orthorhombic Pb₂HfSnO₆ [Pmm2]; PBE; volume: 14.4 A^3/atom
cubic PbGe [F4̄3m]; PBE; volume: 33.4 A^3/atom
orthorhombic CsLiTa₂O₆ [Pmm2]; MACE-MPA-0 (machine-learned potential) (remark: doubtful: it relaxed to a cell whose proportions differ from the given one's by over 8%); volume: 20.1 A^3/atom
monoclinic Ga₅P₂As₃ [Cm], uniaxially strained by +1.5% along [100]; PET-MAD-S 1.6+D3(BJ) (machine-learned potential); volume: 21.6 A^3/atom
trigonal Ga₄TeSe₂S [P3m1], under biaxial strain of -1.5% in the (0001) plane; PBE+D3(BJ); volume: 24.6 A^3/atom
hexagonal Mg₅Co₉Sb₇ [P6̄]; PET-OMat-S (machine-learned potential); volume: 17.1 A^3/atom
orthorhombic Ca₂OF₂ [Cmmm], at 3 GPa; r2SCAN; volume: 13.7 A^3/atom
MgO [Fm-3m]; PBE+D3(BJ); volume: 9.3 A^3/atom [measured: volume 9.34 Å³/atom (296 K, diffraction)]
gamma′-Ni3Al [Pm-3m], +2.4% uniaxial strain along [001]; PBEsol; volume: 11.0 A^3/atom
tetragonal BaTiO₃, uniaxially strained by -4.5% along [001]; PBE; volume: 13.2 A^3/atom [measured: unstrained BaTiO3 (P4mm): volume 12.85 Å³/atom (diffraction)]
tetragonal SnGeSi₁₄ [P4̄2m], under biaxial strain of +1.6% in the (001) plane; PBE; volume: 21.8 A^3/atom
RbKLa2S4 [C2/m]; PBE; volume: 30.4 A^3/atom